{"formula": "CaFeO2Cl", "sg": "Cmcm", "xc": "r²SCAN+U", "magnetization M [μB/atom]": 0.0}
{"formula": "NaMo2OF5", "sg": "#5", "xc": "r2SCAN", "magnetization M [μB/atom]": 0.0}
{"formula": "Nd2Dy4O9", "sg": "#8", "xc": "r2SCAN", "remark": "4f moments left out", "magnetization M [μB/atom]": 0.0}
{"formula": "RbGaTe2", "sg": "#15", "xc": "r²SCAN+rVV10", "magnetization M [μB/atom]": 0.0}
{"formula": "MgTiO2", "sg": "R3m", "xc": "r²SCANh", "magnetization M [μB/atom]": 0.0}
{"formula": "Bi2CuGeO6", "sg": "#15", "xc": "r2SCAN", "magnetization M [μB/atom]": 0.0}
{"formula": "BeBrF", "sg": "#62", "xc": "r²SCAN+rVV10", "magnetization M [μB/atom]": 0.0}
{"formula": "GdNbH8", "sg": "#15", "xc": "r2SCAN", "remark": "the magnetic order is undecided", "magnetization M [μB/atom]": 0.7}
{"formula": "PbTi2SnO6", "sg": "#25", "xc": "PBEsol", "magnetization M [μB/atom]": 0.0}
{"formula": "CaSn", "sg": "Cmcm", "xc": "r2SCAN", "magnetization M [μB/atom]": 0.0}
{"formula": "Na2CaMgF6", "sg": "R3", "xc": "r²SCAN0", "magnetization M [μB/atom]": 0.0}
{"formula": "CdAl2GeN4", "sg": "Pmn21", "xc": "r2SCAN", "magnetization M [μB/atom]": 0.0}
{"formula": "RbAg2As", "sg": "#141", "xc": "r2SCAN", "magnetization M [μB/atom]": 0.0}
{"formula": "LiNdOS", "sg": "#129", "xc": "PBE", "remark": "4f moments left out", "magnetization M [μB/atom]": 0.0}
{"formula": "PtPoO4", "sg": "#65", "xc": "r²SCAN+rVV10", "magnetization M [μB/atom]": 0.0}
{"formula": "Hf2O(BO3)2", "sg": "#71", "xc": "PBE", "magnetization M [μB/atom]": 0.0}
{"formula": "CuB5S4", "sg": "#82", "xc": "r2SCAN", "magnetization M [μB/atom]": 0.0}
{"formula": "Mn2Pd5O12", "sg": "#10", "xc": "r²SCAN+U", "magnetization M [μB/atom]": 0.0}
{"formula": "tungsten disulfide", "sg": "#6", "xc": "PBE", "magnetization M [μB/atom]": 0.0}
{"formula": "MgCrSi2O6", "sg": "#15", "xc": "r²SCAN+U+rVV10", "magnetization M [μB/atom]": 0.0}
{"formula": "Re2TcNi2", "sg": "#63", "xc": "r²SCAN+rVV10", "remark": "the magnetic order is undecided", "magnetization M [μB/atom]": 0.1}
{"formula": "perovskite CsCaH3", "sg": "Pm-3m", "xc": "r2SCAN", "magnetization M [μB/atom]": 0.0}
{"formula": "Fe3Sn", "sg": "#225", "xc": "PBE", "magnetization M [μB/atom]": 1.6, "experimental value": "Fe3Sn (P63/mmc): net moment = 1.7 μB/atom (at 2 K, by SQUID magnetometry, on a single crystal)"}
{"formula": "VICl", "sg": "#198", "xc": "r²SCAN+U+rVV10", "magnetization M [μB/atom]": 1.0}
{"formula": "BaMnCr2O8", "sg": "#12", "xc": "r2SCAN", "magnetization M [μB/atom]": 0.0}
{"formula": "Ba5Ga5Sn", "sg": "#187", "xc": "r2SCAN", "magnetization M [μB/atom]": 0.0}
{"formula": "MnAl3O6", "sg": "#2", "xc": "PBE", "magnetization M [μB/atom]": 0.0}
{"formula": "PbW3O9", "sg": "Cmcm", "xc": "r2SCAN", "magnetization M [μB/atom]": 0.0}
{"formula": "Mg4AsPN6", "sg": "#8", "xc": "r2SCAN", "magnetization M [μB/atom]": 0.0}
{"formula": "SmRu7", "sg": "#225", "xc": "PBE", "remark": "4f moments left out", "magnetization M [μB/atom]": 0.0}
{"formula": "BeB7", "sg": "#8", "xc": "r²SCAN+rVV10", "magnetization M [μB/atom]": 0.0}
{"formula": "beta-gallium nitride", "xc": "r2SCAN", "magnetization M [μB/atom]": 0.0}